First-principles data

r2SCAN+rVV10, harmonic gives Sr$_3$Ge$_2$O$_7$ [P2$_1$/c] a lowest Γ-point optical phonon frequency (r2SCAN, negative if imaginary) of 57 cm^-1, a r2SCAN maximum zone-center phonon frequency without the nonanalytic correction of 823 cm^-1, a r2SCAN frequency of the softest cell-doubling mode (imaginary shown as negative) of 44 cm^-1, a largest imaginary phonon frequency (r2SCAN, given as negative, 0 if none) of 0 cm^-1, a maximum phonon frequency (r2SCAN) of 830 cm^-1 and a r²SCAN mean phonon frequency of 333 cm^-1.
r2SCAN, harmonic predicts that ScTaGe [I4/mmm] has a lowest Γ-point optical phonon frequency (r2SCAN, negative if imaginary) of 118 cm^-1, a r2SCAN maximum zone-center phonon frequency without the nonanalytic correction of 234 cm^-1, a r2SCAN frequency of the softest cell-doubling mode (imaginary shown as negative) of -52 cm^-1, a largest imaginary phonon frequency (r2SCAN, given as negative, 0 if none) of -53 cm^-1 and a maximum phonon frequency (r2SCAN) of 240 cm^-1.
r2SCAN, harmonic predicts that Sr$_2$La$_2$O$_5$ [Cmcm] has a lowest Γ-point optical phonon frequency (r2SCAN, negative if imaginary) of -6 cm^-1, a r2SCAN maximum zone-center phonon frequency without the nonanalytic correction of 513 cm^-1, a r2SCAN frequency of the softest cell-doubling mode (imaginary shown as negative) of -4 cm^-1 and a maximum phonon frequency (r2SCAN) of 514 cm^-1.
harmonic phonons (r2SCAN, with PBEsol's Born charges) predicts that Gd$_2$Zr$_2$O$_7$ pyrochlore has a lowest Γ-point optical phonon frequency (r2SCAN, negative if imaginary) of 39 cm^-1, a r2SCAN maximum zone-center phonon frequency without the nonanalytic correction of 769 cm^-1, a r2SCAN frequency of the softest cell-doubling mode (imaginary shown as negative) of 40 cm^-1, a largest imaginary phonon frequency (r2SCAN, given as negative, 0 if none) of 0 cm^-1, a maximum phonon frequency (r2SCAN) of 779 cm^-1 and a r²SCAN mean phonon frequency of 317 cm^-1.
r2SCAN, harmonic gives Ba$_3$Lu$_2$O$_5$Te [P4/mmm] a lowest Γ-point optical phonon frequency (r2SCAN, negative if imaginary) of 31 cm^-1, a r2SCAN maximum zone-center phonon frequency without the nonanalytic correction of 702 cm^-1, a r2SCAN frequency of the softest cell-doubling mode (imaginary shown as negative) of -41 cm^-1, a largest imaginary phonon frequency (r2SCAN, given as negative, 0 if none) of -41 cm^-1 and a maximum phonon frequency (r2SCAN) of 746 cm^-1.
r2SCAN+rVV10, harmonic gives BaInAs [Pnma] a lowest Γ-point optical phonon frequency (r2SCAN, negative if imaginary) of 43 cm^-1, a r2SCAN maximum zone-center phonon frequency without the nonanalytic correction of 202 cm^-1, a r2SCAN frequency of the softest cell-doubling mode (imaginary shown as negative) of 31 cm^-1, a largest imaginary phonon frequency (r2SCAN, given as negative, 0 if none) of 0 cm^-1, a maximum phonon frequency (r2SCAN) of 203 cm^-1 and a r²SCAN mean phonon frequency of 106 cm^-1.
r2SCAN, harmonic gives La$_2$Au$_3$In$_5$ [Cmc2$_1$] a lowest Γ-point optical phonon frequency (r2SCAN, negative if imaginary) of 32 cm^-1, a r2SCAN maximum zone-center phonon frequency without the nonanalytic correction of 156 cm^-1, a r2SCAN frequency of the softest cell-doubling mode (imaginary shown as negative) of 18 cm^-1, a largest imaginary phonon frequency (r2SCAN, given as negative, 0 if none) of 0 cm^-1, a maximum phonon frequency (r2SCAN) of 166 cm^-1 and a r²SCAN mean phonon frequency of 94 cm^-1.
r2SCAN, harmonic gives Cu2Te3 [Pmma] (element: Cu) a lowest Γ-point optical phonon frequency (r2SCAN, negative if imaginary) of 34 cm^-1, a r2SCAN maximum zone-center phonon frequency without the nonanalytic correction of 192 cm^-1, a r2SCAN frequency of the softest cell-doubling mode (imaginary shown as negative) of 23 cm^-1, a largest imaginary phonon frequency (r2SCAN, given as negative, 0 if none) of 0 cm^-1, a maximum phonon frequency (r2SCAN) of 204 cm^-1 and a r²SCAN mean phonon frequency of 105 cm^-1.
r2SCAN, harmonic gives BaSiO3 [P212121] a lowest Γ-point optical phonon frequency (r2SCAN, negative if imaginary) of 41 cm^-1, a r2SCAN maximum zone-center phonon frequency without the nonanalytic correction of 1037 cm^-1, a r2SCAN frequency of the softest cell-doubling mode (imaginary shown as negative) of 28 cm^-1, a largest imaginary phonon frequency (r2SCAN, given as negative, 0 if none) of 0 cm^-1, a maximum phonon frequency (r2SCAN) of 1080 cm^-1 and a r²SCAN mean phonon frequency of 415 cm^-1.
r2SCAN+rVV10, harmonic predicts that Tl2CdSiTe4 [I-42m] (element: Tl) has a lowest Γ-point optical phonon frequency (r2SCAN, negative if imaginary) of 26 cm^-1, a r2SCAN maximum zone-center phonon frequency without the nonanalytic correction of 336 cm^-1, a r2SCAN frequency of the softest cell-doubling mode (imaginary shown as negative) of 18 cm^-1, a largest imaginary phonon frequency (r2SCAN, given as negative, 0 if none) of 0 cm^-1, a maximum phonon frequency (r2SCAN) of 347 cm^-1 and a r²SCAN mean phonon frequency of 106 cm^-1.
r2SCAN+rVV10, harmonic gives HfSiO4 [I41/amd] (element: O) a lowest Γ-point optical phonon frequency (r2SCAN, negative if imaginary) of 137 cm^-1, a r2SCAN maximum zone-center phonon frequency without the nonanalytic correction of 1033 cm^-1, a r2SCAN frequency of the softest cell-doubling mode (imaginary shown as negative) of 82 cm^-1, a largest imaginary phonon frequency (r2SCAN, given as negative, 0 if none) of 0 cm^-1, a maximum phonon frequency (r2SCAN) of 1126 cm^-1 and a r²SCAN mean phonon frequency of 476 cm^-1. When HfSiO4 (I41/amd) is measured, the highest zone-centre phonon is 1022 cm⁻¹ (powder, Raman spectroscopy).
r2SCAN, harmonic gives MgNiGe [Pnma] a lowest Γ-point optical phonon frequency (r2SCAN, negative if imaginary) of 86 cm^-1, a r2SCAN maximum zone-center phonon frequency without the nonanalytic correction of 285 cm^-1, a r2SCAN frequency of the softest cell-doubling mode (imaginary shown as negative) of 56 cm^-1, a largest imaginary phonon frequency (r2SCAN, given as negative, 0 if none) of 0 cm^-1, a maximum phonon frequency (r2SCAN) of 305 cm^-1 and a r²SCAN mean phonon frequency of 187 cm^-1.